r2SCAN+D3(BJ) run on NaHgPO4 [Cmcm], Si substituting for P, 1 in 4 finished: total spin magnetic moment of the cell = 0.998 μB, largest local spin magnetic moment μ_spin = 0.312 μB
HSE06 run on cubic LaYAl2 [Fm-3m, cubic], neutral Y monovacancy, supercell size: 32 atoms, reference: pure elements (remark: doubtful: it includes the strain energy of another functional's geometry) finished: defect formation energy = 2.46 eV
PBEsol run on Ti3Ir3Si2Ge [P-6] (remark: doubtful: the cell and its end members may not have kept one structure) finished: mixing energy relative to TiIrGe and TiIrSi in the P-62m structure = -14.62 meV per atom
SevenNet-l3i5 (machine-learned potential) run on monoclinic Zn2SSe [Pm, monoclinic], neutral S on the Se site (site 3 of 3), supercell size: 24 atoms, reference: pure elements finished: defect formation energy = -0.17 eV
WC run on monoclinic Mg2Au3AgHg3 [Cm, monoclinic] (remark: doubtful: it includes the strain energy of another functional's geometry) finished: mixing energy relative to Mg2Au3Ag4 and Mg2Au3Hg4 in the C2/m structure = -46.53 meV per atom
PBEsol run on tungsten finished: mean atomic volume = 15.7 Å³ per atom; vs experiment: volume = 15.85 Å³/atom (298 K, diffraction)
PBEsol run on ilmenite-type calcium stannate, Ga replacing Sn, 1 of 8 replaced finished: total spin magnetic moment of the cell = 1 μB, largest local spin magnetic moment μ_spin = 0.110 μB
PBEsol run on rhombohedral KRbSn2O3 [R-3m, rhombohedral] finished: m_e* = 0.27 m_0
PET-OMat-S (machine-learned potential) run on LaYSeS [R3m] finished: mean atomic volume = 24.6 Å³ per atom
PBEsol run on monoclinic NbCrTe5(100) surface [P21/m, monoclinic], 8.8 Å thick film finished: mean nearest-neighbour distance = 2.660 Å, height difference between the highest and lowest nuclei in the film = 6.767 Å, shortest interatomic distance d_min = 2.563 Å
PBEsol run on hexagonal ScMoC2 [P63/mmc, hexagonal] (remark: without LO-TO splitting) finished: highest Γ-point phonon frequency = 652 cm-1
PBEsol run on Ti [P6/mmm], Nb substituting for Ti (11-fold site), 1 in 48 finished: DOS near E_F (about ±0.4 eV) = 1.167 states/eV per atom
PBEsol run on tetragonal TiAuAl(110) surface [I4mm, tetragonal], 8.3 Å thick film finished: DOS near E_F (about ±0.2 eV) = 0.938 states/eV per atom
PET-OMat-S (machine-learned potential) run on orthorhombic Cd3ZnS2Se2 [Cmm2, orthorhombic], Sb replacing Se, 1 of 8 replaced finished: substitution energy = 2.17 eV
SG4 run on rhombohedral LaPt4CuGa2 [R-3m, rhombohedral] (remark: doubtful: it includes the strain energy of another functional's geometry) finished: formation enthalpy = -0.69 eV per atom
PBEsol run on rhombohedral YAu4Zn3(10-10) surface [R-3m, rhombohedral], 5.1 Å thick film finished: surface energy = 1.02 J/m2
r2SCAN run on tetragonal Tl2PdBr4 [P4/mmm, tetragonal], neutral Br monovacancy, 28 atoms/cell finished: average outward relaxation of the first-neighbor shell around the defect = 0.202 Å, maximum host-atom displacement = 0.306 Å
HSEsol run on monoclinic Zr3CoBi(010) surface [P21/m, monoclinic], 7.9 Å thick film (remark: doubtful: it includes the strain energy of another functional's geometry) finished: surface energy = 1.75 J/m2
PBEsol run on hexagonal WMo3Ru12 [P-6m2, hexagonal], neutral Mo on the Ru site (next to 3 Mo, 8 Ru and 1 W), supercell size: 48 atoms, reference: pure elements finished: defect formation energy = 0.54 eV
r2SCAN run on tetragonal MgLa2Al(110) surface [P4/mmm, tetragonal], 5.3 Å thick film finished: mean nearest-neighbour distance = 3.173 Å, height difference between the highest and lowest nuclei in the film = 3.119 Å, shortest interatomic distance d_min = 3.119 Å
r2SCAN run on MnNiCu2 [I4/mmm], (100) surface, 3.5 Å film (remark: doubtful: it includes the strain energy of another functional's geometry) finished: surface energy = 1.82 J/m2
r2SCAN+rVV10 run on rhombohedral La2PAs(11-20) surface [R-3m, rhombohedral], 8.5 Å thick film (remark: doubtful: it includes the strain energy of another functional's geometry) finished: surface energy = 1.33 J/m2
MACE-MPA-0 (machine-learned potential) run on rhombohedral Cr2Pd2C(10-11) surface [R-3m, rhombohedral], 7.2 Å thick film finished: surface energy = 1.79 J/m2
SOGGA run on YSc4Ni5 [P4/mmm] finished: DOS near E_F (about ±0.4 eV) = 0.700 states/eV per atom